Computed values

[r²SCAN+rVV10] C₂H₇B₇ClIP₂ in P2₁/c: cell volume per atom = 13.0 Å³/atom; vs lab value: volume 13.39 Å³/atom (150 K, diffraction)
[DFT (r2SCAN)] Y4IrInGe4 in C2/m: bulk resistivity times mean free path along the axis where the product is largest = 93.2 ×10⁻¹⁶ Ω m²